Simulation summary

Calculations on vanadium(III) oxide chloride (No. 59) with BLYP (remark: it relaxed far from the starting structure) yield a spin moment of vanadium of 1.53 μB. Measurements on it find an ordered moment of 1.48 μB (orthorhombic, for V, 4 K).
With r2SCAN+D3, we obtain for A15 vanadium-gallium a spin moment of vanadium of 1.10 μB.
With r2SCANh, we obtain for cubic GaV₄S₈ a spin moment of vanadium of 1.63 μB. As measured, GaV4S8 (rhombohedral lacunar spinel, R3m) has an ordered moment of 0.22 μB (for V, 1.5 K, powder neutron diffraction).
With AM05, we obtain for 1T-vanadium diselenide (remark: it relaxed far from the starting structure) a spin moment of vanadium of 0.34 μB.
Calculations on D022 vanadium trialuminide with DFT-LDA yield a spin moment of vanadium of 0.00 μB.
With LAK, we obtain for Magnéli phase V₅O₉ a spin moment of vanadium of 1.42 μB.
Calculations on C40 vanadium disilicide with SCAN yield a spin moment of vanadium of 0.28 μB.
With r2SCAN+D4, we obtain for MgCu2-type ZrV₂ a spin moment of vanadium of 1.15 μB.
Calculations on vanadium(III) chloride (No. 148) with SCAN yield a spin moment of vanadium of 1.72 μB.
With vdW-DF3-opt2, we obtain for A15 V₃Sn a spin moment of vanadium of 0.00 μB.
With revPBE, we obtain for D022 VNi₃ (No. 139) a spin moment of vanadium of 0.00 μB and a spin moment of nickel of 0.00 μB.
Calculations on C15 HfV₂ (No. 227) with PBE0 yield a spin moment of vanadium of 1.73 μB.
Calculations on Heusler Ni₂VSn (No. 225) with BEEF-vdW yield a spin moment of vanadium of 1.36 μB.
With MS2, we obtain for KV4O10 (Cmcm) a spin moment of vanadium of 0.26 μB.
With revPBE+D3, we obtain for V (Im-3m) a spin moment of vanadium of 0.00 μB.
Calculations on cubic trivanadium silicide with HSEsol yield a spin moment of vanadium of 0.20 μB.